Simulation summary

cubic Lu3Ga5O12 (lutetium gallium garnet) (Ia-3d), nickel interstitial (Ni_{i}) by r2SCAN, against HSE06's band edges => donor level below the CBM 1.83 eV, trap depth of the deepest defect level, relative to the nearest band edge 2.21 eV
rhombohedral Bi3AsTe6 (R3m) by r2SCAN+D4 => Te vacancy formation energy E_vac at the surface 0.68 eV
hexagonal GaNb3C2 (P63/mmc), (10-10) face by r²SCAN => WF 3.93 eV
tetragonal InMg2AgTe4 (I-42m), (110) face by r2SCAN+rVV10 => χ (semilocal DFT) 4.06 eV, semilocal ionization energy 5.71 eV
monoclinic As4Se4 (tetraarsenic tetraselenide) (P21/c) by HSE => theoretical Eg^dir 2.15 eV
tetragonal Mo3Si4 (I4/mmm), dilute Ga impurity by r²SCAN => gallium heat of solution 0.08 eV, heat of solution of gallium at its solubility limit 0.22 eV, ΔV per Ga atom 2.0 Å^3
monoclinic Ge4Te3Se (P2/c), (010) face by the study of adsorption in HSE06+D4 (starting from r2SCAN+rVV10's structures) (remark: at this coverage) => S adsorption energy (HSE06+D4) 0.42 eV, E_ads(O) − E_ads(S) (HSE06+D4) 1.131 eV
trigonal HfPt7Ba8Te8O48 (P312), (10-11) face by r²SCAN (remark: may be polar) => surface energy per unit area 1.02 J/m2
hexagonal Ni2Si3 (P63/mmc) by LDA => volume 12.5 Å³ per atom
Ba2LuNbO6 (Fm-3m) by HSE => theoretical band gap Eg 4.59 eV
orthorhombic TlRbSe3 (Cmc21), neutral selenium-site vacancy (V_{Se}), Se-rich by r²SCAN => E_form 0.60 eV
monoclinic Hf4BeSr23O32 (Cm), (110) face by r²SCAN => surface energy per unit area 0.67 J/m2
CsLaZnTe3 (Cmcm) by r²SCAN => heat of formation -1.38 eV per atom
tetragonal BeHg3S4 (I-42m) by an optimally tuned hybrid with spin-orbit coupling => theoretical band gap Eg 1.65 eV
cubic germanium selenide by r2SCANh => theoretical Eg^dir 0.17 eV, volumetric mass density 5.67 g cm⁻³, signed distance to the hull of all other phases (positive above) 137 meV/atom; vs experiment: GeSe (Pnma): smallest direct gap = 1.15 eV (single crystal, room-temperature absorption); GeSe (orthorhombic, Pnma): density = 5.6 g/cm³ (298 K)
triclinic Nb2Fe3Mn3Li4O16 (P1), (120) face by r²SCAN (remark: on the MnFeO3 side of (120), C next to Fe, H to O) => dissociative chemisorption energy of CH4 with fragments on neighbouring sites at the r²SCAN level 0.19 eV
trigonal CuSmS2 (P3m1) by HSE => formation energy of the most stable exchange antisite pair 1.08 eV
orthorhombic Hg2MgS3 (Imm2) by HSE => theoretical Eg^dir 1.54 eV, theoretical band gap including spin-orbit coupling 1.53 eV
tetragonal In3CuSb2Te2 (P-4m2), (001) face by r2SCAN+rVV10 (remark: may be polar) => surface energy per unit area 0.83 J/m2
monoclinic SnScTe3 (P21/m), (001) face by r²SCAN => WF 5.50 eV
hexagonal Bi2Sc3Te (P-62m) by r2SCAN+rVV10 => net spin moment 0.00 Bohr magnetons per atom
cubic Cu3AsS4 (P-43m) by RPBE => RPBE-calculated nitrogen adsorption energy ΔE_N* 1.83 eV
orthorhombic ReYB4 (Pbam) by r2SCAN+rVV10 => heat of formation -0.65 eV per atom
tetragonal ErVO4 (erbium orthovanadate) (I41/a), selenium interstitial (Se_{i}) by the study of a defect (r2SCAN, against HSE06's band edges) => ΔHf of the defect at EF = E_VBM + Eg/2 in its most favorable growth limit 4.51 eV, interstitial formation energy at mid-gap (elemental reference) 4.51 eV
Mn2Pd6Cu (Immm) by r²SCAN => volume 14.5 Å³ per atom
AuCu3-type Ga3Sc by LDA => heat of formation -0.57 eV per atom
tetragonal BiNi2ZrSc4 (I4/mcm) by r²SCAN => volume 20.5 Å³ per atom
rhombohedral Ti2ScN2 (R-3m) by r²SCAN => bulk modulus K 191 GPa
B20 RuGe by HSE => heat of formation -0.46 eV per atom
tetragonal CdAsP (P43212) by HSE => theoretical Eg^dir 2.17 eV
orthorhombic Ga9Co2Y3 (Immm) by r²SCAN => modulus of elasticity in shear 69 GPa, elastic modulus (E) 167 GPa
trigonal FeBi2O6 (P321) by r2SCAN+U => heat of formation -1.23 eV per atom